Calculated properties

GGA-PBE gives a substitutional Ga impurity at the Si site (Ga_{Si}) (site 1 of 2) in SnGeSi2O8 in Cmm2, no. 35 (substitution level 1/4) a calculated largest energy gap near the Fermi level of 2.023 eV and a calculated HOMO-LUMO energy gap ΔEHL of 0.000 eV.

WC gives Ga substituting for Si in 2H-SiC in P63mc (12.5% Ga) a calculated largest energy gap near the Fermi level of 2.057 eV and a calculated HOMO-LUMO energy gap ΔEHL of 0.000 eV. In the lab, undoped SiC (2H, P63mc) shows a band gap of 3.2 eV.

PBEsol0 predicts that a substitutional Zr impurity at the Ti site (Zr_{Ti}) (site 3 of 3) in Ba2SrTi3O9 in Cm, no. 8 (substitution level 1/6) has a calculated largest energy gap near the Fermi level of 4.422 eV and a calculated HOMO-LUMO energy gap ΔEHL of 4.422 eV.

GGA-PBE predicts that HfTi3O8 in Immm has a calculated largest energy gap near the Fermi level of 1.895 eV and a calculated HOMO-LUMO energy gap ΔEHL of 1.895 eV.

r²SCAN gives a neutral O vacancy defect (v_{O}) (site 4 of 4) in Ca2GeO4 in P2_1/c, no. 14 (28-atom simulation cell) a calculated largest energy gap near the Fermi level of 3.476 eV and a calculated HOMO-LUMO energy gap ΔEHL of 3.476 eV.

HSE06+D3(BJ) gives a neutral In antisite on the Sc site (In_{Sc}) (site 1 of 2) in Sc3InN4 in I4/mmm, no. 139 (40-atom simulation cell) a calculated largest energy gap near the Fermi level of 1.919 eV and a calculated HOMO-LUMO energy gap ΔEHL of 1.919 eV.

GGA-PBEsol gives a 2D form of WSeTe a calculated largest energy gap near the Fermi level of 1.356 eV and a calculated HOMO-LUMO energy gap ΔEHL of 1.356 eV.

GGA-PBEsol gives a neutral O vacancy defect (v_{O}) (site 3 of 6) in γ-WO3 (32-atom simulation cell) a calculated largest energy gap near the Fermi level of 0.623 eV and a calculated HOMO-LUMO energy gap ΔEHL of 0.000 eV. In the lab, WO3 (P21/c) shows a band gap of 2.8 eV (n-type).

PBE0 gives TiSi3C4 in R3m, no. 160 a calculated largest energy gap near the Fermi level of 2.644 eV and a calculated HOMO-LUMO energy gap ΔEHL of 2.644 eV.

DFT-LDA gives a neutral Te vacancy defect (v_{Te}) (3-fold site) in GeSb2S2Te2 in R3m, no. 160 (28-atom simulation cell) a calculated largest energy gap near the Fermi level of 0.344 eV and a calculated HOMO-LUMO energy gap ΔEHL of 0.344 eV.

HSE06@PBE gives LaYNb2O8 in C2, no. 5 a calculated largest energy gap near the Fermi level of 5.541 eV and a calculated HOMO-LUMO energy gap ΔEHL of 5.541 eV.

SCAN predicts that a substitutional Se impurity at the Br site (Se_{Br}) (6-fold site) in Li6VBr8 in I4/mmm, no. 139 (substitution level 1/16) has a calculated largest energy gap near the Fermi level of 2.300 eV and a calculated HOMO-LUMO energy gap ΔEHL of 0.000 eV.

HSE06@PBE gives a substitutional P impurity at the O site (P_{O}) (site 3 of 8) in Y2TaNbO8 in P1, no. 1 (substitution level 1/16) (remark: doubtful) a calculated largest energy gap near the Fermi level of 1.373 eV.

GGA-PBEsol gives a substitutional Sb impurity at the Ge site (Sb_{Ge}) in 2H-SiGe (substitution level 1/18) a calculated largest energy gap near the Fermi level of 0.263 eV and a calculated HOMO-LUMO energy gap ΔEHL of 0.000 eV. Experiment gives Si0.5Ge0.5 (alloy, amorphous) an optical gap of 1.45 eV (film, hydrogenated a-Si,Ge:H, about 50 at.% Ge, glow discharge, Tauc plot).

HSE gives a substitutional Nb impurity at the Ta site (Nb_{Ta}) in CuTaS3 in Pnma, no. 62 (substitution level 1/8) a calculated largest energy gap near the Fermi level of 1.129 eV and a calculated HOMO-LUMO energy gap ΔEHL of 1.129 eV. Experiment gives undoped CuTaS3 (Pnma) a band gap of 1.24 eV (photoluminescence).

r²SCAN predicts that Bi2V2O7Cl in P1, no. 1 (widely separated impurity pair) has a calculated largest energy gap near the Fermi level of 1.373 eV and a calculated HOMO-LUMO energy gap ΔEHL of 0.940 eV.

PBE+D3 predicts that wurtzite GaAs in P63mc has a calculated largest energy gap near the Fermi level of 0.497 eV and a calculated HOMO-LUMO energy gap ΔEHL of 0.497 eV. Experiment gives GaAs (phase not stated) a band gap of 1.43 eV (low-temperature grown).

r²SCAN predicts that a substitutional Hf impurity at the Y site (Hf_{Y}) (site 3 of 3) in Y3Sc2InN6 in P3m1, no. 156 (substitution level 1/9) has a calculated largest energy gap near the Fermi level of 0.804 eV and a calculated HOMO-LUMO energy gap ΔEHL of 0.000 eV.

HSE06@PBE predicts that a neutral O vacancy defect (v_{O}) in CdGa2O4 spinel (28-atom simulation cell) has a calculated largest energy gap near the Fermi level of 1.383 eV and a calculated HOMO-LUMO energy gap ΔEHL of 1.383 eV. As measured, undoped CdGa2O4 (Fd-3m) has a band gap of 3.5 eV (powder, diffuse reflectance).

GGA-PBEsol gives ScInNb2O8 in P2, no. 3 a calculated largest energy gap near the Fermi level of 3.312 eV and a calculated HOMO-LUMO energy gap ΔEHL of 3.312 eV.

GGA-PBEsol gives Ge substituting for Al in Ga2AlN3 in Cmc21 (1 in 4) a calculated largest energy gap near the Fermi level of 2.153 eV and a calculated HOMO-LUMO energy gap ΔEHL of 0.000 eV. As measured, Ga2AlN3 (alloy, P63mc) has a band gap of 4.09 eV (film, photoluminescence peak).

r²SCAN predicts that a neutral Ge vacancy defect (v_{Ge}) in GeSnO4 in Cmmm, no. 65 (24-atom simulation cell) has a calculated largest energy gap near the Fermi level of 1.887 eV and a calculated HOMO-LUMO energy gap ΔEHL of 0.000 eV.

HSE06@PBE gives CdZnTe2 in P-4m2, no. 115 a calculated largest energy gap near the Fermi level of 1.681 eV and a calculated HOMO-LUMO energy gap ΔEHL of 1.681 eV.

HSE gives Zn3P2S8 in P-4n2, no. 118 a calculated largest energy gap near the Fermi level of 3.408 eV and a calculated HOMO-LUMO energy gap ΔEHL of 3.408 eV. Measurements on it find a band gap of 3.12 eV (optical).

DFT-LDA gives N substituting for S in LaSO in Cmce (25% N) (remark: doubtful: the moment doesn't fit the electron count, so bands are partly filled on this k-mesh) a calculated largest energy gap near the Fermi level of 0.755 eV and a calculated HOMO-LUMO energy gap ΔEHL of 0.000 eV. Experimentally, LaSO (Cmce) has an optical gap of 2.56 eV (the onset of absorption within the sulphur pairs, at an unstated temperature, by diffuse reflectance, on a powder).

r²SCAN gives C substituting for N (next to 3 Al and 1 In) in InAlN2 in P3m1 (1 in 18) a calculated largest energy gap near the Fermi level of 1.462 eV and a calculated HOMO-LUMO energy gap ΔEHL of 0.000 eV. Measurements on Al0.5In0.5N (alloy, wurtzite, P63mc) find an optical gap of 2.56 eV (film, sputtered on sapphire, degenerate n-type 10^20-10^21 cm-3, Burstein-Moss shifted).

HSE predicts that Sc5Al3N8 in P-6m2, no. 187 has a calculated largest energy gap near the Fermi level of 2.477 eV and a calculated HOMO-LUMO energy gap ΔEHL of 2.477 eV.

HSE06@PBE gives a substitutional W impurity at the Ta site (W_{Ta}) in AlTaO4 in Cmmm, no. 65 (substitution level 1/4) a calculated largest energy gap near the Fermi level of 1.843 eV, a calculated HOMO-LUMO energy gap ΔEHL of 1.274 eV, a total spin moment per cell of 1 Bohr magnetons and a largest atomic spin magnetic moment of 0.521 Bohr magnetons.

optB88-vdW gives a substitutional O impurity at the N site (O_{N}) (site 1 of 2) in CaCd2C3N6 in C2/m, no. 12 (16.7% O substitution) a calculated largest energy gap near the Fermi level of 1.812 eV and a calculated HOMO-LUMO energy gap ΔEHL of 0.000 eV.

GGA-PBEsol gives a substitutional N impurity at the O site (N_{O}) in rutile HfO2 (6.25% N substitution) a calculated largest energy gap near the Fermi level of 2.839 eV and a calculated HOMO-LUMO energy gap ΔEHL of 0.584 eV. In experiments on undoped HfO2 (monoclinic, P21/c), the band gap is 5.7 eV.

GGA-PBE predicts that neutral interstitial Cu (Cu_{i}) in Ca2Pt3O8 in R-3m, no. 166 (26-atom simulation cell) has a calculated largest energy gap near the Fermi level of 0.713 eV and a calculated HOMO-LUMO energy gap ΔEHL of 0.000 eV.

GGA-PBE predicts that a substitutional La impurity at the Sr site (La_{Sr}) in tausonite (SrTiO3) (14.3% La substitution) has a calculated largest energy gap near the Fermi level of 2.020 eV and a calculated HOMO-LUMO energy gap ΔEHL of 0.000 eV. In experiments on undoped SrTiO3 (cubic perovskite, Pm-3m), the band gap is 3.2 eV.